Calculated properties

Task: estimate the r2SCAN+rVV10 result for MnCo2In3 [Cmmm].
Answer: density of states within about 0.2 eV of the Fermi energy 0.521 states/eV per atom, spin polarization near the Fermi level -25.95 % and largest local spin magnetic moment μ_spin 3.545 μB

Task: estimate the PET-OMAD-S (machine-learned potential) result for ordered Ta0.75Nb0.25W [P4/mmm].
Answer: lowest zone-center optical phonon frequency (negative if imaginary) 49.70 1/cm

Task: estimate the r²SCAN result for Zn4AsPN6 [Cm] (-1% biaxial strain in the (010) plane) (remark: without LO-TO splitting).
Answer: highest optical phonon frequency at Γ 959 1/cm

Task: estimate the PET-OMAD-S (machine-learned potential) result for RuIr3Ga4 [Im-3m].
Answer: vt (polycrystal) 2.477 km/s and elastic Debye temperature θD 345.9 K

Q: What does RPA@r2SCAN give for PtAs [P-3m1]?
A: The formation energy from the elements is -0.32 eV/atom.

Q: What does MACE-MPA-0 (machine-learned potential) give for VCoSi [P-62m] (remark: without LO-TO splitting)?
A: The highest optical phonon frequency at Γ is 438 1/cm.

Task: estimate the optB86b-vdW result for Sr3CaSb4N4 [Cm] (remark: doubtful: it includes the strain energy of another functional's geometry).
Answer: formation energy from the elements -0.62 eV/atom

Task: estimate the PBEsol result for LaNiO4 [P-1] (+1% uniaxial strain along [001]).
Answer: maximum first-shell La–neighbour separation r_max 2.564 Å and average transverse strain -0.364 %

Task: estimate the rVV10 result for TaNbO2I4 [Cm] (remark: doubtful).
Answer: directional harmonic mean hole mass ⟨1/mh*⟩⁻¹ 2.047 m_0

Q: What does r2SCAN+D3(BJ) give for Mg2WAu3 [P4/mmm]?
A: The formation energy from the elements is -0.15 eV/atom.

Q: What does PET-OMat-S (machine-learned potential) give for ordered Ge0.625Si0.375 [Cm]?
A: The volume is 22.4 A^3/atom.

Task: estimate the GFN1-xTB (tight binding) result for TiSi6C7 [R3m].
Answer: directional harmonic mean hole mass ⟨1/mh*⟩⁻¹ 1.415 m_0

Q: What does r²SCAN give for LiMg3Ge8 [R-3m]?
A: The volume is 20.4 A^3/atom.

Task: estimate the DD-r2SCANH result for Zn2Ge2P3Sb [C2] (-1.2% uniaxial strain along [010]).
Answer: calculated direct gap Eg,dir 1.383 eV

Q: What does PBEsol give for Pt2Al3 [R-3m]?
A: The formation energy from the elements is -0.65 eV/atom.
As measured, Pt2Al3 (P-3m1) has a formation enthalpy of -475 kJ/mol (quoted from the de Boer and Pretorius compilations).

Task: estimate the HSE06 result for Ni8Ga [I4/mmm].
Answer: density of states within about 0.2 eV of the Fermi energy 0.257 states/eV per atom, spin polarization near the Fermi level -10.95 % and largest local spin magnetic moment μ_spin 0.834 μB